First-principles data

Compound	Symmetry	Method	Result	experiment
barium ditelluride	No. 140	rev-vdW-DF2	volume per atom 38.3 A^3/atom	-
LiCa2NS	No. 123	DFT (r2SCAN)	volumetric mass density 2.52 g/cm3; decomposition energy ΔEd (compound minus competing phases) 35 meV/atom; cohesion energy 4.11 eV per atom	-
K3BH4	No. 156	r2SCAN+rVV10	magnetization M 0.00 Bohr magnetons per atom	-
Ca2NiFeO6	No. 148	r2SCAN+U	volume per atom 10.4 A^3/atom	-
YBiTe6	No. 38	r2SCAN+rVV10	solar absorption efficiency of a flat surface 39 %; negative of the ratio of the real to the imaginary part of the permittivity at 1550 nm 2.09; R(1550 nm) 73 %; variation of reflectance R with polarisation at 1550 nm 58 points	-
potassium tetrafluoroaurate(III)	No. 140	r2SCAN+rVV10	volume per atom 16.5 A^3/atom	volume 17.01 Å³/atom (diffraction)
YBeB	No. 187	DFT (r2SCAN)	formation energy from the elements -0.25 eV per atom	-
Mg2ZnWN4	No. 31	DFT-PBEsol	formation energy from the elements -0.73 eV per atom	-
half-Heusler ZrRhBi	-	rev-vdW-DF2	volume per atom 21.9 A^3/atom	-
Au3Sc2InO6	No. 193	r2SCAN+rVV10	calculated Kane energy parameter of the lowest vertical band-to-band transition 0.00 eV	-
RbVTeO6	No. 1	DFT (r2SCAN)	volumetric mass density 4.77 g/cm3; decomposition energy ΔEd (compound minus competing phases) 17 meV/atom; cohesion energy 4.61 eV per atom	-
RaSr3	No. 221	isotropic Eliashberg theory in r2SCAN	superconducting critical temperature Tc (isotropic Migdal–Eliashberg, r2SCAN) 0.0 K	-
RbI2O5F	No. 7	r2SCAN+rVV10	hydrostatic piezoelectric strain constant 32.9 pC/N; largest shear piezoelectric strain constant 59.0 pC/N; maximum thickness-shear mode (TSM) coupling k² 32.7 %	-
Ba2PCl	R-3m	DFT (r2SCAN)	volumetric mass density 3.98 g/cm3; decomposition energy ΔEd (compound minus competing phases) -53 meV/atom; cohesion energy 4.16 eV per atom	density 4.01 g/cm³ (anti-α-NaFeO2 type)
NaCl-type lanthanum monoantimonide	-	DFT-PBEsol	calculated energy gap 0.00 eV	band gap 0 eV (NaCl type, a metal, no gap)
LiAl2SbO6	R3	hybrid DFT (HSE06)	formation energy from the elements -2.40 eV per atom	-